PBE+D3 run on Cd2ZnS2Se (Imm2), (010) surface, 18.2 Å film finished: calculated band gap = 1.37 eV
PBEsol run on SnZnI5Br, sheet finished: calculated band gap = 0.95 eV
r2SCAN run on β-SiC finished: calculated band gap = 1.72 eV; vs experiment: band gap 2.3 eV (β, sphalerite, 298 K)
SCAN run on Mg3ZnSe2S2 (P4/mmm) finished: calculated band gap = 0.00 eV
r2SCAN+D3(BJ) run on monoclinic Ga5InN6 (Cm, No. 8) finished: calculated band gap = 1.54 eV
HSE06@PBE run on cubic SrF2 (Fm-3m) finished: calculated band gap = 8.85 eV
PBEsol run on B20 AlPt, (110)-oriented surface, 10.4-Å-thick slab finished: calculated band gap = 0.00 eV; vs experiment: bulk AlPt (cubic chiral B20 (FeSi type), P213): band gap 0 eV (metallic, no gap)
r2SCAN run on triclinic Al2Fe3Si3 (P-1, No. 2) finished: calculated band gap = 0.39 eV; vs experiment: band gap 0.18 eV (polycrystal, Arrhenius plot of resistivity)